GFN1-xTB (tight binding) gives brookite titania a cell volume per atom of 9.6 A^3/atom. Measurements on it find a volume of 10.72 Å³/atom (diffraction).

TPSS predicts that Pd4PtGe (space group P-6m2) has a calculated VBM–CBM gap of 0.00 eV.

MACE-MPA-0 (machine-learned potential) gives ClMn2Sb (space group P3m1) (remark: doubtful: it relaxed to a cell whose proportions differ from the given one's by over 8%) a heat of formation of -0.02 eV atom⁻¹.

LDA gives monoclinic cobalt monogermanide (space group C2/m) (biaxially strained by +2.4% in the (001) plane) a d_max from Co to its first coordination shell of 2.690 Å and an out-of-plane strain ε_⊥ for the (001) orientation of -1.437 %.

rSCAN predicts that B20 nickel monosilicide (space group P2_13) has a N(E) within ~0.2 eV of E_F of 0.309 states/eV per atom.

SevenNet-l3i5 (machine-learned potential) predicts that Ge2NaO6Y (space group P4/mmm) has a bulk modulus of 176 GPa.

GGA-PBE predicts that Bi2O6PbZr (space group Pmm2) has an average electron effective mass of 0.66 m_e.

GGA-PBEsol gives C4GePb5 (space group R3m) (under 2 GPa) a cell volume per atom of 20.2 A^3/atom.

PW91 predicts that S6Si2Sn (space group C2) has an orientationally averaged effective hole mass (harmonic average) of 1.741 m_e.

r²SCAN predicts that SrY2FeO5 (space group P4/mbm) has a largest local spin magnetic moment μ_spin of 3.550 μB.

GGA-PBE gives beta-brass (CuZn) a C44 of 83.17 GPa and a Poisson's ratio (Hill) of 0.368. Experiment gives it a C44 of 82.2 GPa (beta-brass, single crystal, 298 K, ultrasonic pulsing) and a Poisson's ratio of 0.356 (298 K, adiabatic, Hill average of single-crystal elastic constants, ultrasonic).

GW (G₀W₀@PBE) predicts that AlN3Sc2 (space group I4/mmm) (biaxially strained by +2.4% in the (110) plane) has a calculated VBM–CBM gap of 1.39 eV.